DFT results

1. rhombohedral Cs3AgS2 (R-3c): DFT-HSE06 computed minimum vertical gap between the valence and conduction bands 3.11 eV
2. wurtzite-stannite Cu2CdSiS4: DFT-HSE06 computed minimum vertical gap between the valence and conduction bands 2.38 eV [lab value: band gap 2.45 eV (orthorhombic)]
3. ferberite (iron(II) tungstate): r²SCAN+U computed minimum vertical gap between the valence and conduction bands 1.84 eV
4. rhombohedral lithium vanadium disulfide (R-3m): DFT-HSE06 computed minimum vertical gap between the valence and conduction bands 1.64 eV
5. Cs2V2HF5 (Amm2): DFT-HSE06 computed minimum vertical gap between the valence and conduction bands 4.08 eV, density ρ 4.10 g/cm³
6. monoclinic AgAuTe4 (P2/c): DFT-HSE06 computed minimum vertical gap between the valence and conduction bands 0.69 eV
7. monoclinic Cd2AsP3 (Pc): DFT-HSE06 computed minimum vertical gap between the valence and conduction bands 2.22 eV
8. hexagonal cesium orthoborate (P6_3/mmc): DFT-PBE computed minimum vertical gap between the valence and conduction bands 1.20 eV
9. hexagonal BaHgO2 (P6_3/mmc): DFT-HSE06 computed minimum vertical gap between the valence and conduction bands 4.03 eV, density ρ 6.42 g/cm³, formation energy ΔEcp relative to the most competing phases -226 meV atom⁻¹
10. MnGeO4 (Pnc2): DFT-HSE06 computed minimum vertical gap between the valence and conduction bands 3.08 eV
11. hexagonal cesium hexachloroniobate(V) (P6_3mc): DFT-HSE06 computed minimum vertical gap between the valence and conduction bands 3.37 eV
12. trigonal Ba3Hf2GeO9 (P-3m1): r²SCANh computed minimum vertical gap between the valence and conduction bands 5.70 eV, computed Eg (with SOC) 5.41 eV, density ρ 8.09 g/cm³, formation energy ΔEcp relative to the most competing phases 34 meV atom⁻¹
13. SrB3O5Cl (P-421m): DFT-HSE06 computed minimum vertical gap between the valence and conduction bands 6.49 eV
14. orthorhombic lithium metaborate (Pnma): DFT-HSE06 computed minimum vertical gap between the valence and conduction bands 7.43 eV [lab value: LiBO2 (P21/c): optical gap 7.56 eV (vacuum-UV transmission cutoff)]
15. tetragonal Cs2NbSeCl5 (I4mm): DFT-HSE06 computed minimum vertical gap between the valence and conduction bands 2.82 eV, density ρ 3.38 g/cm³
16. triclinic CsHSO4·H2O (P1): DFT-HSE06 computed minimum vertical gap between the valence and conduction bands 7.26 eV
17. tetragonal ZnBeS2 (I-42d): DFT-PBE computed minimum vertical gap between the valence and conduction bands 3.22 eV
18. cubic Tl2PdCl6 (Fm-3m): DFT-HSE06 computed minimum vertical gap between the valence and conduction bands 1.71 eV
19. K2PdF4 (P4/mmm): DFT-HSE06 computed minimum vertical gap between the valence and conduction bands 3.57 eV
20. triclinic K4NaAl5Te10 (P1): HSEsol computed minimum vertical gap between the valence and conduction bands 3.02 eV, computed Eg (with SOC) 2.85 eV, density ρ 3.80 g/cm³, formation energy ΔEcp relative to the most competing phases 35 meV atom⁻¹
21. 1T-HfS2 (P-3m1): DFT-HSE06 computed minimum vertical gap between the valence and conduction bands 2.78 eV
22. tetragonal Na2Be4SiP2 (I4/mmm): LAK computed minimum vertical gap between the valence and conduction bands 0.39 eV
23. monoclinic ZnPt(CN)3 (P2_1/m): DFT-r2SCAN computed minimum vertical gap between the valence and conduction bands 1.19 eV
24. tetragonal CZGS (P-42c): DFT-HSE06 computed minimum vertical gap between the valence and conduction bands 1.29 eV [lab value: Cu2ZnGeS4 (Pmn21): smallest direct gap 2.38 eV (300 K, electrolyte electroreflectance)]
25. triclinic molybdic oxide (P-1): r²SCAN+rVV10 computed minimum vertical gap between the valence and conduction bands 2.40 eV [lab value: MoO3 (orthorhombic alpha-MoO3, Pnma): smallest direct gap 3.2 eV (nanostructure, diffuse reflectance spectroscopy)]
26. orthorhombic Ca2ScInSe4 (Cmmm): DFT-HSE06 computed minimum vertical gap between the valence and conduction bands 1.45 eV
27. monoclinic rubidium tungstate (C2/m): DFT-HSE06 computed minimum vertical gap between the valence and conduction bands 6.31 eV
28. hexagonal hafnium trichloride (P-62m): r²SCAN+rVV10 computed minimum vertical gap between the valence and conduction bands 0.51 eV
29. orthorhombic thallium sesquioxide (Fdd2), no spin: DFT-r2SCAN computed minimum vertical gap between the valence and conduction bands 0.33 eV [lab value: Tl2O3 (avicennite, Ia-3): band gap 1.6 eV]
30. rhombohedral Rb3LaBr6 (R-3c): DFT-HSE06 computed minimum vertical gap between the valence and conduction bands 5.63 eV
31. orthorhombic SrLuCuS3 (Cmcm): DFT-HSE06 computed minimum vertical gap between the valence and conduction bands 2.48 eV
32. LiCaC2N (C2/m), no spin: DFT-r2SCAN computed minimum vertical gap between the valence and conduction bands 3.29 eV